DFT results

formula & space group & case & functional & remark & result & observed \\
\hline
orthorhombic NiPt & Amm2 & - & PBEsol+DMFT & - & largest screened d-shell local moment in the paramagnetic phase 0.453 μB; maximum short-time (τ = 0) d-shell moment 1.066 μB; effective mass enhancement 1.791 & - \\
CoNi3SiGe & P-6m2 & - & PBEsol & - & reflectance (589 nm) 49.65 %; RI at 589 nm 2.400; absorption index k at 589 nm 2.740; RI at 193 nm 2.149; absorption index k at 193 nm 2.430 & - \\
VHfNbS6 & R3 & - & rev-vdW-DF2 & - & E$_f$ -1.27 eV per atom & - \\
triclinic Cd$_3$Hg$_3$Se$_2$Sn$_2$Te$_6$ & P1 & - & r2SCAN & - & mean atomic volume 33.1 A^3/atom & - \\
tetragonal Ga$_2$Se$_2$Te & I4$_1$md & (100)-plane biaxial strain: +0.5% & HSE06 & - & c-axis lattice parameter 10.94 Å; ρ 4.764 g/cm3; ⟨d$_{NN}$⟩ 2.459 Å; minimum first-shell distance around Ga 2.432 Å; maximum first-shell bond length around gallium 2.569 Å; lattice strain Δd/d$_0$ of the (100) planes -0.179 % & unstrained Ga2Se2Te (I41md): a = 7.261, c = 10.72 Å (diffraction) \\
tetragonal Ge$_2$SSe$_3$Sn$_2$ & I4/mmm & - & PBEsol & without LO-TO splitting & highest optical phonon frequency at Γ 153 cm⁻¹ & - \\
CsSrH3 & Pm-3m & +1% uniaxial strain along [001] & PET-OMat-S (machine-learned potential) & - & strain energy 0.305 meV per atom; σ (uniaxial, tension positive) 0.407 GPa & - \\
rhombohedral In$_2$N$_5$Sc$_2$Y & R3m & uniaxially strained by +1.5% along [0001] & r2SCAN & - & mean atomic volume 12.7 A^3/atom & - \\
orthorhombic Al$_3$As$_4$In$_2$Sb & Imm2 & - & PET-OMat-S (machine-learned potential) & - & K$_0$ 55 GPa & - \\
tetragonal Ag$_2$NiSiTe$_4$ & I-42m & - & r2SCAN & - & mean atomic volume 28.0 A^3/atom & - \\
orthorhombic Al$_5$CuNi$_2$ & Imm2 & fixed Ni$_2$AgAl$_5$ cell & r2SCAN & - & density of states N(E) averaged over approximately E$_F$ ± 0.2 eV 0.402 states/eV per atom & - \\
monoclinic CsGa$_5$S$_8$ & C2/m & - & MACE-MPA-0 (machine-learned potential) & doubtful: it relaxed to a cell whose proportions differ from the given one's by over 8% & G$_{Hill}$ 10.15 GPa; polycrystalline Young's modulus (Hill) 24.64 GPa; VRH Poisson's ratio 0.214; longitudinal wave speed c$_L$ in a polycrystal 2.883 km s⁻¹; polycrystalline transverse sound velocity 1.739 km s⁻¹; Θ$_D$ (elastic) 193.0 K & - \\
monoclinic Al$_4$As$_3$CdSbSe & Pm & (100)-plane biaxial strain: +1.5% & HSE06 & - & calculated minimum direct band gap 1.516 eV; directional harmonic mean hole mass ⟨1/m$_h$*⟩⁻¹ 0.305 mₑ; strain energy 4.667 meV per atom; mean biaxial stress (tension positive) 2.020 GPa & - \\
hexagonal Cl$_2$CsHgNO$_3$ & P6$_3$/mmc & - & LAK & - & calculated minimum direct band gap 3.595 eV & band gap = 3.1 eV \\
orthorhombic Cu$_3$InSe$_4$Sr & Ama2 & - & r2SCAN & - & directional harmonic mean hole mass ⟨1/m$_h$*⟩⁻¹ 0.573 mₑ & - \\
ZnIn2Se4 & P-42m & - & r2SCAN & - & directional harmonic mean hole mass ⟨1/m$_h$*⟩⁻¹ 0.339 mₑ; G$_{Hill}$ 21.51 GPa; polycrystalline Young's modulus (Hill) 54.83 GPa; elastic constant C$_{11}$ 57.95 GPa; elastic constant C$_{12}$ 32.27 GPa & - \\
tetragonal AlCd$_8$ & I4/mmm & - & LDA & - & calculated band gap E$_g$ 0.00 eV & - \\
TiMnPtIn & F-43m & - & rSCAN & doubtful & magnetization M 0.70 μB per atom & - \\
tetragonal WO$_3$ (tungstic oxide) & P-42$_1$m & +1.5% (110) biaxial strain, out-of-plane dimension fixed & HSE06 & - & calculated band gap E$_g$ 2.53 eV & unstrained WO3 (P21/c): band gap = 2.75 eV \\
trigonal AlBaGeH & P3m1 & - & PBEsol & - & minimum optical phonon frequency ω$_{min}$ at the Γ point (imaginary modes negative) 106.6 cm⁻¹ & - \\
orthorhombic FeLa$_3$O$_6$ & Cmc2$_1$ & ISPIN = 1 & HSE06 & - & calculated band gap E$_g$ 0.00 eV & - \\
zircon-type scandium orthovanadate & I4$_1$/amd & - & PBEsol & - & absorption edge at α = 10 μm⁻¹ 3.507 eV; reflectance (589 nm) 19.47 %; RI at 589 nm 2.579; absorption index k at 589 nm 0.000; RI at 193 nm 2.670; absorption index k at 193 nm 1.756 & - \\
IrNiPd4 & Amm2 & - & PBEsol & - & calculated band gap E$_g$ 0.00 eV & - \\
tetragonal CrIr$_6$Sc & P4/mmm & - & r2SCAN & - & E$_f$ -0.42 eV per atom & - \\